2H-copper gallium oxide (P6₃/mmc) by PET-MAD-S 1.6 (machine-learned potential) => volume 10.9 Å³ per atom; vs experiment: CuGaO2 (R-3m): volume = 11.32 Å³/atom (diffraction)
VCr₂As₂I₂ (C2/m), +2% (001) biaxial strain, out-of-plane dimension fixed by DFT-PBEsol => largest spin moment on one atom 2.990 μB, energy relative to the unstrained cell 5.382 meV/atom, mean in-plane stress, positive in tension 1.952 GPa
platinum dibismuthide (P3̄m1) by DFT-PBE => formation energy -0.20 eV per atom
yttrium tantalate (P2₁), -2% (001) biaxial strain by DFT-PBEsol => lattice constant a 5.032 Å, lattice constant b 5.076 Å, lattice constant c 5.431 Å, density 8.046 g/cm³, mean distance to the nearest neighbour 2.028 Å, shortest distance from Ta to its first shell of neighbours 1.949 Å; vs experiment: unstrained YTaO4 (phase not stated): density = 7.5 g/cm³ (Nb-activated phosphor)
Mo₂SeTe₃ (P3m1), +1.6% [0001] uniaxial strain, lateral dimensions fixed by GW (G0W0 from PBEsol) => computed smallest direct gap 1.135 eV
PbRb₂ClF₆ (Fm3̄m), with the lattice vectors of Cs₂PbClF₆ by TPSS => density of states within about 0.2 eV of the Fermi level 0.930 states/eV per atom
GeSi₃ (P3m1), pressure: 2 GPa by DFT-PBEsol (remark: doubtful: the gap is so narrow that the bands may be inverted) => hole mass (harmonic mean over directions) 0.209 m_e
TaGe (P6₃/mmc) by DFT (r2SCAN) => density of states within about 0.2 eV of the Fermi level 0.777 states/eV per atom, mean Fermi velocity 4.232 10⁵ m/s
CrNbN₂ (P3m1) by MS2 => density of states within about 0.2 eV of the Fermi level 0.510 states/eV per atom, mean Fermi velocity 3.542 10⁵ m/s, spin polarisation near the Fermi level 6.87 %, largest spin moment on one atom 1.913 μB
Au (Im-3m) by PBE+rVV10L => volume 17.7 Å³ per atom; vs experiment: Au (Fm-3m): volume = 16.88 Å³/atom (293 K, diffraction)
PbBeN₂ (P6̄m2) by DFT (LDA) (remark: doubtful) => density of states within about 0.2 eV of the Fermi level 0.275 states/eV per atom
Zn₃CdS₄ (Pm), -2.4% (100) biaxial strain by Stillinger-Weber (force field) => volume 20.5 Å³ per atom